GGA-PBEsol gives BiSeI (Pnma) a formation energy from the elements of -0.52 eV per atom. In experiments on BiSeI (Pnma), the formation enthalpy is -102.4 kJ/mol (powder, 298 K, EMF with an ionic-liquid electrolyte).
GGA-PBEsol gives Ge6STe5 (No. 1) (remark: doubtful: the k-mesh, or the interpolation on it, may be too coarse) a length of lattice vector a of 4.198 Å, a b-axis length of 7.146 Å and a c-axis length of 10.83 Å.
r²SCAN gives the (010) surface of TiVO4 (Pc) (9.1 Å film) a theoretical band gap Eg of 0.29 eV.
r²SCAN predicts that O substituting for N (site 8 of 8) in GeSi5N8 (Pm) (1 in 24) has a length of lattice vector a of 7.652 Å, a b-axis length of 2.958 Å, a c-axis length of 7.685 Å, a mean dopant-site bond length (CN = 3) of 1.801 Å and a relative change in mean atomic volume of 0.743 %.
GGA-PBEsol gives the point defect C_N (site 1 of 6) in In3N6Sc2Y (No. 156) (substitution level 1/18) (remark: doubtful) a net μ_spin per cell of 0.343 μB and a largest local magnetic moment (spin contribution) of 0.053 μB.
DFT-LDA gives the (110) surface of rutile SnO2 (P42/mnm) (13.5 Å film) a theoretical band gap Eg of 0.66 eV. Measurements on bulk SnO2 (rutile, P42/mnm) find a band gap of 3.54 eV (298 K, direct).
GGA-PBEsol predicts that the (001) surface of HfVO4 (P21/c) (10.2 Å film) has a surface formation energy of 1.09 J/m^2.
GGA-PBE gives the (010) surface of HfVSi4 (Amm2) (7.1 Å film) an electronic DOS in a window of about ±0.2 eV centered on the Fermi energy of 0.417 states/eV per atom.
DFT-LDA predicts that the point defect V_Se^{×} in a sheet of ordered GeS0.5Se0.5 (periodic cell with 32 atoms) (remark: doubtful) has an IP of 4.67 eV.
PET-OMat-S (machine-learned potential) gives LaLu (11-20) (No. 187) (8.9 Å slab) a surface formation energy of 0.79 J/m^2.
GGA-PBEsol gives ordered Mg0.2Cd0.2Zn0.6Se (No. 44) a K0 of 59 GPa.
r²SCAN predicts that the (110) surface of NbO (Pm-3m) (16.8 Å film) has an electronic DOS in a window of about ±0.2 eV centered on the Fermi energy of 0.449 states/eV per atom.
GGA-PBE gives the (110) surface of Pt2Mo-type VNi2 (Immm) (10.2 Å film) (remark: doubtful: it includes the strain energy of another functional's geometry) a surface formation energy of 2.23 J/m^2.
GGA-PBEsol gives CGeSi4 (11-20) (No. 156) (7.2 Å slab) an electronic DOS in a window of about ±0.2 eV centered on the Fermi energy of 0.240 states/eV per atom.
rev-vdW-DF2 predicts that WMoO6 (Pm) (remark: doubtful) has an average electron effective mass of 0.74 m₀.
GGA-PBEsol gives a free-standing 2D crystal of Br4Co3CrS4 an electronic DOS in a window of about ±0.4 eV centered on the Fermi energy of 0.360 states/eV per atom, a spin polarisation of the electronic states near the Fermi level of 7.40 % and a largest local magnetic moment (spin contribution) of 2.727 μB.